First-principles data

We ran DD-r²SCANH on WSe2 (tungsten selenide) (P-6m2, No. 187) (under 2 GPa pressure) and found that its calculated direct band gap is 2.222 eV. As measured, WSe2 (P63/mmc) has a smallest direct gap of 1.69 eV (as the energy of the A exciton, extrapolated to 0 K, by reflectance contrast spectroscopy, on a flake 20 nm thick). When C2Cl4N3P (Cmcm, No. 63) (under 0.5 GPa pressure) is calculated with evGW0@r²SCAN, the calculated direct band gap is 6.581 eV. When ilmenite-type ZnSiO3 (R-3) is calculated with PBEsol+SOC, the calculated direct band gap is 4.075 eV. We ran hybrid DFT (HSE06) on SnPbSeTe (P4mm, No. 99) and found that its calculated direct band gap is 0.342 eV. When AlBN2 (P3m1, No. 156) ((0001)-plane biaxial strain: +1.5%) is calculated with PBE0, the calculated direct band gap is 7.122 eV. We ran CAM-B3LYP on ScNi2TaO6 (scandium nickel tantalum oxide) (R3, No. 146) and found that its calculated direct band gap is 7.989 eV, its GH is 91.08 GPa, its E_Hill is 236.8 GPa, its elastic stiffness constant C11 is 323.1 GPa, its elastic stiffness constant C12 is 145.1 GPa and its elastic stiffness constant C13 is 134.6 GPa. When RbMg3CdP3 (rubidium magnesium cadmium phosphide) (Pmm2, No. 25) is calculated with DFT-PBEsol, the calculated direct band gap is 1.436 eV. When SnNa2BrI3 (I4mm, No. 107) (under 6 GPa pressure) is calculated with vdW-DF-C09 (remark: doubtful: the gap is so narrow that the bands may be crossed or inverted), the calculated direct band gap is 0.100 eV. We ran B3PW91 on Zn2Hg2SSe3 (P3m1) (+0.8% biaxial strain in the (0001) plane) and found that its calculated direct band gap is 1.112 eV. When HfSnPtS6 (P3m1) (on the lattice of HfSnPtSe6) is calculated with evGW0@r²SCAN, the calculated direct band gap is 2.355 eV. When Sn2Ge3Se2Te3 (Imm2) (-1.5% uniaxial strain along [001]) is calculated with DFT (r2SCAN) (remark: doubtful: the gap is so narrow that the bands may be crossed or inverted), the calculated direct band gap is 0.131 eV. We ran DFT (r2SCAN) on ordered In0.5Ga0.5Se (P3m1, No. 156) and found that its calculated direct band gap is 0.952 eV. When PSeF3 (Pmn2_1, No. 31) (under 8 GPa pressure) is calculated with DD-RSH-CAM, the calculated direct band gap is 6.673 eV. We ran r²SCAN+rVV10 on SnGe4SSe4 (R3m) and found that its calculated direct band gap is 0.428 eV. When Hf3S5Se (Cm, No. 8) (+0.75% [010]/[100] shear strain) is calculated with rev-vdW-DF2, the calculated direct band gap is 0.943 eV. Experimentally, unstrained Hf3S5Se (alloy, P-3m1) has a band gap of 1.73 eV (300 K, optical absorption edge). When CaHgPH (R-3m) is calculated with hybrid DFT (HSE06), the calculated direct band gap is 1.447 eV and the hole effective mass (harmonic mean over directions) is 0.191 m_e. When CdKPS4 (I-4, No. 82) is calculated with WC, the calculated direct band gap is 3.002 eV. When Pb4S2SeTe (I-42m) is calculated with HSEsol, the calculated direct band gap is 0.976 eV and the hole effective mass (harmonic mean over directions) is 0.532 m_e. We ran B3PW91 on CCl3F3Sn (C2/m, No. 12) and found that its calculated direct band gap is 5.769 eV. When C2As4O4Se3 (C2/c, No. 15) is calculated with HSE06+D3, the calculated direct band gap is 1.572 eV. When AlNaSTe (I2_12_12_1, No. 24) is calculated with M11, the calculated direct band gap is 8.029 eV. When Zn8S5Se2Te (P3m1, No. 156) ((0001)-plane biaxial strain: +1.5%) is calculated with DFT (LDA), the calculated direct band gap is 0.269 eV. We ran EV93 on SrCaTiO4 (strontium calcium titanium oxide) (Cmcm, No. 63) (in the SrCaGeO4 lattice) and found that its calculated direct band gap is 2.255 eV. When SnO (tin oxide) (Pmn2_1, No. 31) ((100)-plane biaxial strain: -1.5%) is calculated with RS-DDH, the calculated direct band gap is 2.742 eV. As measured, unstrained SnO (P4/nmm) has a smallest direct gap of 2.27 eV.